First-principles data

We ran DD-PBE0 on GeLi2PbSe4 (I-42m, #121) and found that its calculated band gap is 2.07 eV.
We ran HSE06 on Zr4GeCdC2 (P-6m2) and found that its calculated band gap is 0.00 eV.
We ran SevenNet-l3i5+D3(BJ) (machine-learned potential) on InGa2AlSb4 (Fmm2) and found that its mean atomic volume is 30.0 A^3/atom.
We ran HSE06 on Cu2Lu2PbS6Sr (Amm2, #38) (-1.5% uniaxial strain along [100]) and found that its a is 9.904 Å, its b is 3.903 Å, its lattice constant c is 13.04 Å, its density is 6.350 g/cm^3, its nearest-neighbor distance averaged over all atoms is 2.499 Å and its distance from strontium to the closest atom in its first coordination shell is 2.974 Å.
We ran HSE12 on InRhU (P-62m, #189) (+1.5% biaxial strain in the (0001) plane) and found that its density of electronic states g(E) within roughly 0.2 eV on either side of the Fermi level is 0.506 states/eV per atom, its spin polarisation of the electronic states near the Fermi level is 0.08 % and its largest local magnetic moment (spin contribution) is 2.062 μB.
When LaBi2O4Cl (P4/mmm) (+0.5% biaxial strain in the (001) plane) is calculated with r²SCAN, the hole effective mass mh* harmonically averaged over directions is 1.072 m_0, the median optical transition energy E_med is 6.655 eV, the E(ε) − E(0) is 0.488 meV/atom and the direction-averaged in-plane stress σip (positive for tension) is 1.073 GPa.
When Mo3Pt2W3 (P-4m2, #115) (+2.4% biaxial strain in the (001) plane, other dimensions held) is calculated with r²SCAN, the density of electronic states g(E) within roughly 0.2 eV on either side of the Fermi level is 0.802 states/eV per atom, the E(ε) − E(0) is 32.98 meV/atom and the direction-averaged in-plane stress σip (positive for tension) is 13.63 GPa.
When C4H9NO3 (P212121) is calculated with r2SCAN+D3(BJ), the mean atomic volume is 7.6 A^3/atom. Experiment gives it a volume of 8.27 Å³/atom (100 K, diffraction).
When C4H7I2NTe2 (Cc, #9) is calculated with HSE06 (remark: doubtful: the k-points may have missed a band edge, or a crossing of bands), the electron effective mass m* is 1.79 m_0.
When As2CeK3S8 (P21/c, #14) (on the lattice of K3CeP2S8) is calculated with PBEsol+SOC, the calculated band gap is 0.00 eV.
When Al4Co5NiTi2 (I4/mmm, #139) is calculated with PET-OMat-S (machine-learned potential), the second-order elastic constant C44 is 102.0 GPa, the Poisson's ratio (Hill) is 0.304, the longitudinal wave velocity of the polycrystalline aggregate is 6.465 km/s, the polycrystalline shear wave velocity is 3.431 km/s and the Debye temperature from elastic constants is 494.9 K.
We ran MACE-MPA-0 (machine-learned potential) on C2In2NbZr3 (P3m1, #156) and found that its bulk elastic modulus is 137 GPa.
When Bi2GeS2Te2 (Pmm2, #25) (at 0.5 GPa) is calculated with HSE06, the mean atomic volume is 30.3 A^3/atom.
When CdI3Na (R-3, #148) is calculated with PBEsol, the mean atomic volume is 35.6 A^3/atom.
We ran M06-SX on wolframite-type NiMoO4 (P2/c) and found that its net spin moment is 0.33 Bohr magnetons per atom.
When Al5RuU (P4/mmm, #123) is calculated with HSE06 (remark: not the ground state), the calculated band gap is 0.00 eV.
When Ba2FeNPt (P4/mmm, #123) (at 4 GPa) is calculated with r²SCAN, the net spin moment is 0.00 Bohr magnetons per atom.
We ran HSE06+BSE on HI3Si (P63, #173) (at 2 GPa) and found that its electron–hole binding energy of the lowest direct excitonic state is 0.847 eV, its energy of the first bright exciton is 3.616 eV and its refractive index at λ = 589 nm from the Bethe–Salpeter equation is 2.317.
We ran MACE-MPA-0 (machine-learned potential) on Co4FeGa2Mn (R-3m, #166) (R-3m order with 50% unlike pairs) and found that its mean atomic volume is 11.9 A^3/atom.
We ran r²SCAN on CCrHfN (Fdd2, #43) and found that its net spin moment is 0.68 Bohr magnetons per atom.
We ran PET-OMAD-S (machine-learned potential) on CHf3Ni (Cmcm, #63) and found that its mean atomic volume is 15.7 A^3/atom.
We ran GW (G0W0@r2SCAN) on As2Ba3Sb (P-62m, #189) and found that its calculated direct gap Eg,dir is 1.320 eV.
When C4MoSiW2 (P3m1, #156) (-3% biaxial strain in the (0001) plane) is calculated with HISS, the density of electronic states g(E) within roughly 0.4 eV on either side of the Fermi level is 0.343 states/eV per atom.
When Ca2CrF10V (P-1, #2) (at 6 GPa) is calculated with SevenNet-l3i5+D3(BJ) (machine-learned potential), the mean atomic volume is 12.4 A^3/atom.
We ran rMS-RPBEl on AlCoCuRu (P4mm, #99) (+4.5% shear strain between [001] and [110]) and found that its density of electronic states g(E) within roughly 0.2 eV on either side of the Fermi level is 0.902 states/eV per atom, its average band velocity magnitude at EF is 2.876 10⁵ m/s, its spin polarisation of the electronic states near the Fermi level is -44.76 % and its largest local magnetic moment (spin contribution) is 1.237 μB.
When TlV5 (Cmmm, #65) is calculated with HISS+SOC, the mean atomic volume is 14.3 A^3/atom.
We ran HSE06 on Cu2ZnGaTe4 (Ama2) and found that its density of electronic states g(E) within roughly 0.4 eV on either side of the Fermi level is 0.274 states/eV per atom.
When Ca2Hf2Ni11Pd (I4/mmm) is calculated with r²SCAN, the net spin moment is 0.13 Bohr magnetons per atom.
We ran HSE06 on Co4GeRu4Si3 (Pm, #6) (remark: doubtful: it includes the strain energy of another functional's geometry) and found that its E_form is -0.40 eV atom⁻¹.
We ran PBEsol on Sc2SnTe (I-42d, #122) (remark: doubtful: the gap is so narrow that the bands may be inverted) and found that its electron effective mass m* is 1.15 m_0.
When Ir6NbTi5 (Immm, #71) (on the lattice of Ti5NbCo6) is calculated with rVV10, the density of electronic states g(E) within roughly 0.4 eV on either side of the Fermi level is 0.540 states/eV per atom.
We ran PBEsol on rock-salt gallium nitride (-1.5% biaxial strain in the (110) plane) and found that its calculated band gap is 0.55 eV. Measurements on unstrained GaN (hexagonal, P63mc) find a band gap of 3.45 eV.